Crystal, Symmetry, System, Method, Remark, Result, experiment
AlCu4Ag2, "R3m, #160", -, HSE06, doubtful: it includes the strain energy of another functional's geometry, enthalpy of formation 0.06 eV atom⁻¹, -
RhSrO6Br, "P312, #149", -, PBEsol, doubtful, m_e* 1.94 m₀, -
In2Te2ClBr, "Cm, #8", -, HSE06+D3, -, volume per atom 36.9 Å³/atom, -
Cs4Se2TeS3, "Cc, #9", P1 order with 38% unlike pairs, r2SCAN, doubtful: a label or description may not fit the structure that was computed, ΔE relative to the P1 ordered structure (75% unlike pairs) -3.985 meV atom⁻¹, -
Mg4Pt2GaSn, P-6m2, +0.5% uniaxial strain along [1-100], HSE06, -, theoretical electronic band gap 0.00 eV, -
Pb2Si2CGe3, "Cmm2, #35", -, PET-OMAD-S (machine-learned potential), -, softest optical mode frequency at q = 0 (negative if unstable) -106.9 1/cm, -
TlZr5, "P-62m, #189", -, AM05, doubtful: it includes the strain energy of another functional's geometry, energy relative to the Cmmm phase 48.65 meV atom⁻¹, -
ScYCs2Se4, "P-3m1, #164", +3.6% biaxial strain in the (11-20) plane, HSE06, -, volume per atom 32.4 Å³/atom, -
praseodymium oxyselenide (Pr2O2Se), "P-3m1, #164", -, r2SCAN, -, magnetic moment 0.80 μB/atom, -
Ag7Zn3, C2/m, -3% biaxial strain in the (001) plane, r2SCAN, -, DOS within ~0.2 eV of E_F 0.235 states/eV per atom; strain energy 9.981 meV atom⁻¹; mean in-plane stress (negative in compression) -3.187 GPa, -
Fe2B, I4/mcm, spins parallel, LDA, -, DOS within ~0.4 eV of E_F 1.023 states/eV per atom; spin polarisation near the Fermi level 7.32 %; maximum spin magnetic moment on a single atom 1.258 μ_B, "Fe2B (tetragonal CuAl2-type, I4/mcm): ordered moment = 1.9 μB (for Fe)"
TlNaO, "Pmmn, #59", -, vdW-DF-C09, doubtful: it includes the strain energy of another functional's geometry, enthalpy of formation -1.08 eV atom⁻¹, -
UCs2S4, "I4/mmm, #139", -, r2SCAN, -, volumetric mass density 4.433 g/cm^3; mean nearest-neighbour distance 2.839 Å; unit-cell parameter a 5.223 Å; unit cell dimension c 17.36 Å; average first-shell bond length around the S site 2.557 Å, -
xenon (Xe), "Im-3m, #229", -, HSE06+D3, -, volume per atom 72.8 Å³/atom, -
Pt15Fe4Mn, "P4/mmm, #123", -, PET-OMat-S (machine-learned potential), -, Voigt–Reuss–Hill shear modulus 79.39 GPa; E_VRH 210.4 GPa; C11 271.3 GPa; C12 166.2 GPa; C13 165.3 GPa; C33 270.9 GPa, -
BiCl3, Pmmn, -, MACE-MPA-0+D3(BJ) (machine-learned potential), -, volume per atom 28.2 Å³/atom, BiCl3 (Pna21): volume = 27.58 Å³/atom (diffraction)
Mg2SnS4, Fd-3m, -, MACE-MPA-0 (machine-learned potential), -, v_L (polycrystal) 5.578 km s⁻¹; polycrystalline shear wave velocity 2.942 km s⁻¹; Debye temperature from elastic wave velocities 351.6 K, -
VTiO3, "Pm-3m, #221", -, HSE06, not the ground state, DOS within ~0.2 eV of E_F 0.166 states/eV per atom; spin polarisation near the Fermi level 99.98 %; maximum spin magnetic moment on a single atom 1.685 μ_B, -
Sc4AsSe4, "C2/m, #12", -, r2SCAN, -, Debye temperature from elastic wave velocities 364.4 K, -
CI5NS2, "P-1, #2", -, rev-vdW-DF2, -, volume per atom 36.2 Å³/atom, -
ZnKRbS, "F-43m, #216", -, AM05, -, bulk modulus B_0 19 GPa, -
AlMoTi2, "P4/mmm, #123", -, HSE12s, -, DOS within ~0.2 eV of E_F 0.432 states/eV per atom; mean Fermi velocity ⟨v_F⟩ 5.208 10⁵ m/s, -
SnGaPt6, "Fm-3m, #225", at 6 GPa, PBEsol, -, volume per atom 15.0 Å³/atom, -
AgCuGa2Te3Se, Pc, -, PET-MAD-S 1.6+D3(BJ) (machine-learned potential), -, Voigt–Reuss–Hill shear modulus 18.17 GPa; E_VRH 48.72 GPa; highest Γ-point phonon frequency of the simulation cell 235.6 1/cm; ΔE relative to the P1 ordered structure (67% unlike pairs) 29.90 meV atom⁻¹; Voigt-Reuss-Hill Poisson ratio ν_VRH 0.341; v_L (polycrystal) 3.573 km s⁻¹, -
InIrMn2, "F-43m, #216", on the lattice of Mn2CoIn, LDA (VWN), -, DOS within ~0.2 eV of E_F 0.581 states/eV per atom; mean Fermi velocity ⟨v_F⟩ 1.772 10⁵ m/s; spin polarisation near the Fermi level 60.46 %; maximum spin magnetic moment on a single atom 2.934 μ_B, -
C6H11NSe5, P1, at 6 GPa, r2SCAN+D3(BJ), -, m_e* 1.01 m₀, -
TlIn2RbSe4, "P-6m2, #187", -, rSCAN, -, volume per atom 28.0 Å³/atom, -
Mn2BaF6, "P-31m, #162", on the lattice of PbMn2F6, PBEsol, -, maximum spin magnetic moment on a single atom 4.541 μ_B, -
Ga3B3P2Sb4, Cm, -, HSE06, -, theoretical electronic band gap 0.64 eV, -
tungsten hemiboride (W2B), "I4/mcm, #140", -0.75% uniaxial strain along [001], MACE-MPA-0 (machine-learned potential), -, volume per atom 12.3 Å³/atom, unstrained W2B (I4/mcm): volume = 12.26 Å³/atom (diffraction)
WPd2Cu, Fmmm, -, PBEsol, doubtful: it relaxed to a cell whose proportions differ from the given one's by over 8%, DOS within ~0.4 eV of E_F 0.743 states/eV per atom, -
LiNa2SbS4, "I-4, #82", on the lattice of Na2LiSbSe4, r2SCANh, -, theoretical lowest direct band-gap energy E_dir 3.172 eV, -